Calculated properties

Crystal  Symmetry  Case  lab value  Theory  Mean atomic volume [Å³/atom]
ordered AlGe$_{0.5}$Si$_{0.5}$Te$_3$  Cc  -  -  r2SCAN+rVV10  33
AlH3  R-3c  -  AlH3 (Pnnm): volume = 9.52 Å³/atom (293 K, diffraction)  r2SCAN meta-GGA  8
CoNi$_7$  Fm-3m  -  -  r2SCAN meta-GGA  11
HfZr$_2$O$_6$  P2$_1$/c  -  -  r2SCAN meta-GGA  12
Y$_3$AcAu$_4$Sn$_4$  P-43m  -  -  r2SCAN meta-GGA  26
Cu$_2$Zn$_3$O$_4$  P-3m1  -  -  r2SCAN meta-GGA  12
tetragonal BiCoO3  P4mm  -  -  r2SCAN+U  13
Nb5Si2  P-1  -  -  r2SCAN meta-GGA  17
Rb3Al3Si20  Pm-3n  -  -  LAK  22
Mn$_5$Ga$_2$  I4/mmm  -  -  DFT (PBEsol)  12
MgRh$_3$Sb$_4$  P-3m1  NSP calculation  -  r2SCAN+rVV10  20
MnVO3  Pnma  -  -  r2SCAN+U  12
LuVGe  I4/mmm  -  -  r2SCAN meta-GGA  19
CsFeSiO$_4$  C2  -  -  r2SCAN meta-GGA  17
HoCCl$_6$  P-1  -  -  r2SCAN+rVV10  24
Mn$_5$GeO$_{12}$  Cmmm  -  -  r2SCAN+U  9
PbSn3Te4  Pm-3m  -  -  r2SCAN+rVV10  32
Sc$_2$CBr$_2$  P-3m1  -  -  r2SCAN meta-GGA  21
CuNiF$_8$  Imm2  -  -  r2SCAN meta-GGA  11
Ti$_5$MoC$_6$  C2/m  -  -  r2SCAN meta-GGA  10
HgInBiTe  Cmmm  -  -  r2SCAN+rVV10  39
ScMoO$_3$  R-3  -  -  r2SCAN+U  12
Cu$_5$Cr$_2$TiO$_8$  C2/m  -  -  r2SCAN+U  11
AlHTe  P2$_1$/c  -  -  r2SCAN+rVV10  21
BeZnGe2Sb4  I-42m  -  -  r2SCAN meta-GGA  27
CrSnF7  P2/c  -  -  r2SCAN+U+rVV10  11
SrFeO$_2$  Cmcm  -  SrFeO2 (P4/mmm): volume = 13.84 Å³/atom (diffraction)  r2SCAN meta-GGA  15
Al5As4P  I-4m2  -  -  r2SCAN+rVV10  22
ScAlTiO$_5$  P-1  -  -  r2SCAN meta-GGA  11
CuGa$_2$RhS$_5$  Cm  -  -  r2SCAN+rVV10  19
Lu$_7$ZrFe$_8$C$_8$  P-4m2  -  -  r2SCAN meta-GGA  15
Sr$_2$Y$_2$Se$_5$  P2$_1$/m  -  -  r2SCAN meta-GGA  29